{"formula": "VBO₃", "sg": "#167", "case": "on the lattice of AlBO3", "xc": "DFT-PBE", "nearest-neighbor distance averaged over all atoms [Å]": 1.483, "V-site bond length averaged over the 6 nearest neighbours [Å]": 1.956}
{"formula": "wurtzite BP", "sg": "#186", "case": "-1% biaxial strain in the (0001) plane", "xc": "DFT-r2SCAN", "electron effective mass m* [m_e]": 0.34, "experiment": "unstrained BP (zincblende, F-43m): electron mass = 0.67 m_e (300 K)"}
{"formula": "FeTaP₂I₂", "sg": "#187", "case": "-0.8% biaxial strain in the (0001) plane", "xc": "PBE+D3(BJ)", "strain component in the direction normal to (0001) [%]": 0.088}
{"formula": "Cr3Si-type V₃Ge", "xc": "MS2", "remark": "doubtful: the average over energy may be far from the value at the Fermi level itself, and can even change the other way", "DOS within ~0.2 eV of EF [states/eV per atom]": 1.441}
{"formula": "ordered In₀.₅Sc₀.₅N", "sg": "#156", "case": "+2% uniaxial strain along [1-100]", "xc": "DFT (LDA)", "ΔE vs. the undeformed cell [meV atom⁻¹]": 2.363, "uniaxial stress (tension positive) [GPa]": 2.756}
{"formula": "Ga₄B₃P₇", "sg": "#8", "case": "+3% uniaxial strain along [001], other dimensions held", "xc": "HSE06@PBE", "theoretical direct band gap [eV]": 1.473}
{"formula": "cubic perovskite SrRuO₃", "xc": "DFT-PBE", "DOS within ~0.2 eV of EF [states/eV per atom]": 0.467, "spin polarization near the Fermi level [%]": 0.26, "largest on-site spin moment [Bohr magnetons]": 1.206, "experiment": "SrRuO3 (Pnma): ordered moment = 1.4 μB (for Ru, neutron powder diffraction)"}
{"formula": "ordered Ge₀.₂₅Si₀.₇₅O₂", "sg": "#5", "case": "+4.5% biaxial strain in the (001) plane, other dimensions held", "xc": "DFT-PBE", "nearest-neighbor distance averaged over all atoms [Å]": 1.649, "minimum first-shell distance around Si [Å]": 1.631, "longest Si bond length in the first coordination shell [Å]": 1.649}
{"formula": "ordered In₀.₅GaAl₀.₅Se₃", "sg": "#146", "case": "+1.6% biaxial strain in the (0001) plane", "xc": "DFT-PBEsol", "ΔE vs. the undeformed cell [meV atom⁻¹]": 4.882, "mean biaxial stress (tension positive) [GPa]": 2.235}
{"formula": "Ga₄SiO₈", "sg": "#12", "case": "at 1.5 GPa", "xc": "DFT-PBEsol", "remark": "doubtful", "hole effective mass (harmonic mean over directions) [m_e]": 3.969}
{"formula": "ordered AlP₀.₈₇₅As₀.₁₂₅", "sg": "#8", "xc": "DFT-HSE06", "theoretical direct band gap [eV]": 2.248}
{"formula": "SiO2", "sg": "P6422", "case": "+1.5% biaxial strain in the (0001) plane", "xc": "DFT-PBE", "remark": "without LO-TO splitting", "highest-frequency Γ mode without LO–TO splitting [cm⁻¹]": 1147, "experiment": "unstrained SiO2 (rutile (stishovite), P42/mnm): highest zone-centre phonon = 967 cm⁻¹ (Raman scattering)"}
{"formula": "CoPd", "sg": "#156", "case": "-0.75% uniaxial strain along [1-100]", "xc": "DFT-PBEsol", "DOS within ~0.2 eV of EF [states/eV per atom]": 0.931, "spin polarization near the Fermi level [%]": -66.62, "largest on-site spin moment [Bohr magnetons]": 1.936, "ΔE vs. the undeformed cell [meV atom⁻¹]": 0.586, "uniaxial stress (tension positive) [GPa]": -1.959, "experiment": "unstrained CoPd (phase not stated): ordered moment = 2 μB (for Co, neutron diffraction)"}
{"formula": "Ru2Ni5Ge2Si2", "sg": "P3m1", "xc": "DFT (LDA)", "remark": "doubtful: it includes the strain energy of another functional's geometry", "formation enthalpy [eV/atom]": -0.31}
{"formula": "rock salt BaS", "xc": "MACE-MPA-0+D3(BJ) (machine-learned potential)", "compression modulus [GPa]": 46, "experiment": "bulk modulus = 55.6 GPa"}
{"formula": "ferruccite (NaBF₄)", "sg": "#63", "xc": "DFT-PBE", "theoretical band gap [eV]": 8.00}
{"formula": "TiHfGe2", "sg": "Cmmm", "case": "at 5 GPa", "xc": "DFT-PBE", "DOS within ~0.2 eV of EF [states/eV per atom]": 0.478}
{"formula": "MgO", "sg": "#225", "case": "+3% biaxial strain in the (111) plane, other dimensions held", "xc": "DFT-r2SCAN", "orientationally averaged electronic relative permittivity εr,∞": 3.051, "polarization-averaged long-wavelength refractive index": 1.747, "linear birefringence (e-ray index minus o-ray index)": -0.013, "experiment": "unstrained MgO (Fm-3m): electronic permittivity = 2.95 (square of refractive index), refractive index = 1.735 (at 589 nm)"}
{"formula": "ordered Hf₀.₅Zr₀.₅SSe", "case": "free-standing 2D crystal", "xc": "DFT-r2SCAN", "VBM depth below vacuum [eV]": 6.20}
{"formula": "ordered Ga₁.₅Al₀.₅O₃", "sg": "#8", "case": "+1.6% biaxial strain in the (001) plane, other dimensions held", "xc": "DFT-PBEsol", "nearest-neighbor distance averaged over all atoms [Å]": 1.850, "minimum first-shell distance around Ga [Å]": 1.836, "longest Ga bond length in the first coordination shell [Å]": 2.119}
{"formula": "ordered Sn₀.₅Ge₁.₅SiN₄", "sg": "#6", "case": "+0.8% uniaxial strain along [100]", "xc": "DFT-PBEsol", "electron effective mass m* [m_e]": 0.31}
{"formula": "SnHgSeTe", "sg": "#25", "xc": "PET-MAD-S 1.6 (machine-learned potential)", "compression modulus [GPa]": 26}
{"formula": "KSbO3", "sg": "R-3", "xc": "DFT-PBE", "G_Hill [GPa]": 31.36, "E_VRH [GPa]": 80.61, "single-crystal elastic constant C11 [GPa]": 159.4, "single-crystal elastic constant C12 [GPa]": 71.92, "single-crystal elastic constant C13 [GPa]": 21.36}
{"formula": "Ba₂TaOsO₆", "sg": "#123", "xc": "DFT-PBEsol", "mean atomic volume [Å³/atom]": 13.2}